Simulation summary

ZnMnAsO6 (space group #163) was studied in r2SCAN+U, where its mean phonon frequency equals 390 cm⁻¹, its Debye temperature θD from the average phonon frequency equals 747 K, its width of the largest phonon bandgap equals 50 cm⁻¹, its zero-point energy (ZPE) equals 72.5 meV/atom and its constant-volume specific heat (Cv, 298 K) equals 0.565 J/g·K.
Within r2SCAN meta-GGA, β-niobium oxynitride is found to have a niobium phonon band centre of 248 cm⁻¹, an oxygen phonon band centre of 446 cm⁻¹ and a nitrogen phonon band centre of 566 cm⁻¹.
Within r2SCAN+rVV10, germanium disulfide (space group #72) is found to have a germanium phonon band centre of 207 cm⁻¹ and a sulfur phonon band centre of 248 cm⁻¹.
Ruddlesden–Popper Sr4Ru3O10 (space group #64) was studied in r2SCAN meta-GGA, where its strontium phonon band centre equals 130 cm⁻¹, its ruthenium phonon band centre equals 248 cm⁻¹ and its oxygen phonon band centre equals 378 cm⁻¹.
BiCO3 (space group #166) was studied in r2SCAN+rVV10, where its bismuth phonon band centre equals 85 cm⁻¹, its carbon phonon band centre equals 1002 cm⁻¹ and its oxygen phonon band centre equals 485 cm⁻¹.
C12H24Cl2CuMn2N4O8 (space group #2) was studied in r2SCAN+rVV10, where its chlorine phonon band centre equals 139 cm⁻¹.
Within r2SCAN meta-GGA, cesium hexafluorotitanate (space group #164) is found to have a cesium phonon band centre of 63 cm⁻¹, a titanium phonon band centre of 358 cm⁻¹ and a fluorine phonon band centre of 269 cm⁻¹.
Ba5Ti2N6 (space group #2) was studied in r2SCAN meta-GGA, where its barium phonon band centre equals 95 cm⁻¹, its titanium phonon band centre equals 348 cm⁻¹ and its nitrogen phonon band centre equals 379 cm⁻¹.
Within r2SCAN meta-GGA, Na2U2SiO8F2 (space group #141) is found to have a sodium phonon band centre of 143 cm⁻¹, a uranium phonon band centre of 153 cm⁻¹, a silicon phonon band centre of 590 cm⁻¹, an oxygen phonon band centre of 436 cm⁻¹ and a fluorine phonon band centre of 249 cm⁻¹.
ErAsTe (space group Pnma) was studied in r2SCAN meta-GGA, where its erbium phonon band centre equals 101 cm⁻¹, its arsenic phonon band centre equals 151 cm⁻¹ and its tellurium phonon band centre equals 114 cm⁻¹.
CaAg2 (space group #74) was studied in r2SCAN meta-GGA, where its calcium phonon band centre equals 140 cm⁻¹ and its silver phonon band centre equals 95 cm⁻¹.
BiSb3Te6 (space group #160) was studied in r2SCAN+rVV10, where its bismuth phonon band centre equals 70 cm⁻¹, its antimony phonon band centre equals 89 cm⁻¹ and its tellurium phonon band centre equals 90 cm⁻¹.
Within r2SCAN meta-GGA, Sm3(BO3)S3 (space group #2) is found to have a samarium phonon band centre of 120 cm⁻¹, a boron phonon band centre of 894 cm⁻¹, an oxygen phonon band centre of 480 cm⁻¹ and a sulfur phonon band centre of 236 cm⁻¹.
Within r2SCAN meta-GGA, delta-Ni2Al3 is found to have a nickel phonon band centre of 210 cm⁻¹ and an aluminum phonon band centre of 289 cm⁻¹.
Within r2SCAN meta-GGA, SrGa2P2 (space group #194) is found to have a strontium phonon band centre of 122 cm⁻¹, a gallium phonon band centre of 162 cm⁻¹ and a phosphorus phonon band centre of 269 cm⁻¹.
Within r2SCAN meta-GGA, Ag6(PF6)F6 (space group #148) is found to have a silver phonon band centre of 88 cm⁻¹, a phosphorus phonon band centre of 596 cm⁻¹ and a fluorine phonon band centre of 288 cm⁻¹.
Ba5Bi3 (space group #193) was studied in r2SCAN+rVV10, where its mean phonon frequency equals 67 cm⁻¹, its Debye temperature θD from the average phonon frequency equals 128 K, its width of the largest phonon bandgap equals 0 cm⁻¹, its zero-point energy (ZPE) equals 12.4 meV/atom and its constant-volume specific heat (Cv, 298 K) equals 0.150 J/g·K.
C10H10MnN8O6 (space group #2) was studied in r2SCAN+rVV10, where its manganese phonon band centre equals 174 cm⁻¹, its carbon phonon band centre equals 928 cm⁻¹, its oxygen phonon band centre equals 465 cm⁻¹, its nitrogen phonon band centre equals 761 cm⁻¹ and its hydrogen phonon band centre equals 1671 cm⁻¹.
Zr(HPO4)2 (space group I41cd) was studied in r2SCAN meta-GGA, where its zirconium phonon band centre equals 238 cm⁻¹, its hydrogen phonon band centre equals 1644 cm⁻¹, its phosphorus phonon band centre equals 652 cm⁻¹ and its oxygen phonon band centre equals 495 cm⁻¹.
As measured, BaAgBi (P63/mmc) has a Debye temperature of 173 K (single crystal, calorimetric, low-temperature Cp/T fit with T^3 and T^5 terms). BaAgBi (space group #194) was studied in r2SCAN+rVV10, where its mean phonon frequency equals 79 cm⁻¹, its Debye temperature θD from the average phonon frequency equals 151 K, its width of the largest phonon bandgap equals 0 cm⁻¹, its zero-point energy (ZPE) equals 14.6 meV/atom and its constant-volume specific heat (Cv, 298 K) equals 0.162 J/g·K.
Within r2SCAN meta-GGA, TiCu3 (space group Pmmn) is found to have a titanium phonon band centre of 222 cm⁻¹ and a copper phonon band centre of 165 cm⁻¹.
Within r2SCAN meta-GGA, SrMn2AsP (space group #107) is found to have a strontium phonon band centre of 88 cm⁻¹, a manganese phonon band centre of 181 cm⁻¹, an arsenic phonon band centre of 153 cm⁻¹ and a phosphorus phonon band centre of 244 cm⁻¹.
SmBS3 (space group #33) was studied in r2SCAN meta-GGA, where its samarium phonon band centre equals 99 cm⁻¹, its boron phonon band centre equals 627 cm⁻¹ and its sulfur phonon band centre equals 255 cm⁻¹.
Within r2SCAN meta-GGA, Mg2GaSbN4 (space group Pmn21) is found to have a magnesium phonon band centre of 337 cm⁻¹, a gallium phonon band centre of 229 cm⁻¹, an antimony phonon band centre of 212 cm⁻¹ and a nitrogen phonon band centre of 544 cm⁻¹.
KPrF4 (space group #62) was studied in r2SCAN meta-GGA, where its potassium phonon band centre equals 143 cm⁻¹, its praseodymium phonon band centre equals 154 cm⁻¹ and its fluorine phonon band centre equals 265 cm⁻¹.
Mn2CrO4 (space group C2/c) was studied in r2SCAN+U, where its manganese phonon band centre equals 242 cm⁻¹, its chromium phonon band centre equals 311 cm⁻¹ and its oxygen phonon band centre equals 453 cm⁻¹.
Within r2SCAN meta-GGA, SrAl2O(BO3)2 (space group R-3c) is found to have a strontium phonon band centre of 127 cm⁻¹, an aluminum phonon band centre of 487 cm⁻¹, a boron phonon band centre of 918 cm⁻¹ and an oxygen phonon band centre of 504 cm⁻¹.
Within r2SCAN+U, Pb2CrF7 (space group P21/c) is found to have a lead phonon band centre of 76 cm⁻¹, a chromium phonon band centre of 338 cm⁻¹ and a fluorine phonon band centre of 264 cm⁻¹.
NdNi2Al3 (space group P6/mmm) was studied in r2SCAN meta-GGA, where its neodymium phonon band centre equals 114 cm⁻¹, its nickel phonon band centre equals 143 cm⁻¹ and its aluminum phonon band centre equals 274 cm⁻¹.
Within r2SCAN meta-GGA, Ag3CuF8 (space group #166) is found to have a mean phonon frequency of 230 cm⁻¹, a Debye temperature θD from the average phonon frequency of 441 K, a width of the largest phonon bandgap of 24 cm⁻¹, a zero-point energy (ZPE) of 42.8 meV/atom and a constant-volume specific heat (Cv, 298 K) of 0.492 J/g·K.
Within r2SCAN meta-GGA, Ba2SrBiO6 (space group #14) is found to have a mean phonon frequency of 229 cm⁻¹, a Debye temperature θD from the average phonon frequency of 439 K, a width of the largest phonon bandgap of 99 cm⁻¹, a zero-point energy (ZPE) of 42.5 meV/atom and a constant-volume specific heat (Cv, 298 K) of 0.328 J/g·K.
Sr2CrN3 (space group P-1) was studied in r2SCAN meta-GGA, where its strontium phonon band centre equals 134 cm⁻¹, its chromium phonon band centre equals 389 cm⁻¹ and its nitrogen phonon band centre equals 465 cm⁻¹.